Simulation summary

PBE+U gives Ca2MgCr2O7 (space group Cmc2_1) a maximum local spin moment of 2.130 μ_B.
PBE+U predicts that Sr2VTaO6 (space group I4/m) has a maximum local spin moment of 1.840 μ_B.
DFT (PBE) gives Ca2TiMnO6 (space group P4/mmm) (remark: not the ground state) a maximum local spin moment of 2.334 μ_B.
DFT (PBEsol) gives Ba2CoSe2O6Cl2 (space group Pnnm) a maximum local spin moment of 2.542 μ_B.
DFT (PBEsol) predicts that GdZnTl (space group P63/mmc) (-0.8% biaxial strain in the (0001) plane) has a maximum local spin moment of 6.874 μ_B and an average in-plane normal stress (+ tensile, − compressive) of -1.116 GPa.
DFT (r2SCAN) gives cubic CoZrF6 (space group Fm-3m) (+2% biaxial strain in the (110) plane) a maximum local spin moment of 2.622 μ_B, an E(ε) − E(0) of -48.58 meV per atom and an average in-plane normal stress (+ tensile, − compressive) of 1.602 GPa.
DFT (PBE) gives Ti3Pt3Ni2 (space group Ibam) a maximum local spin moment of 0.000 μ_B.
DFT (PBE) gives LaCrO2S (space group P4/mmm) (keeping the LaTiO2S lattice) (remark: doubtful) a maximum local spin moment of 2.283 μ_B.
DFT (PBE) predicts that cubic strontium nickel molybdate has a maximum local spin moment of 1.599 μ_B. In experiments on Sr2NiMoO6 (I4/m), the ordered moment is 1.92 μB (for Ni, 2 K, neutron powder diffraction).
PBE+U gives filled skutterudite EuOs4Sb12 a maximum local spin moment of 6.740 μ_B.
TASK gives NaMnAs (space group P4/nmm) (+2.4% (110) biaxial strain) a maximum local spin moment of 4.046 μ_B. In experiments on unstrained NaMnAs (P4/nmm), the ordered moment is 4.01 μB (for Mn, at 14 K, by neutron diffraction).
mBJ predicts that VO (space group R-3m) has a maximum local spin moment of 2.451 μ_B.
LDA+U gives NiCO3 (space group R-3c) a maximum local spin moment of 1.712 μ_B. In experiments on it, the ordered moment is 1.9 μB (for Ni, at 4.5 K, by neutron diffraction, on a powder).
DFT (r2SCAN) predicts that BaVN2O8 (space group C2/m) has a maximum local spin moment of 1.040 μ_B.
DFT (r2SCAN) gives Rb2Cu3VF10 (space group C2/m) a maximum local spin moment of 1.870 μ_B.
LDA+U predicts that Mn5SbO12 (space group C2/m) has a maximum local spin moment of 3.428 μ_B.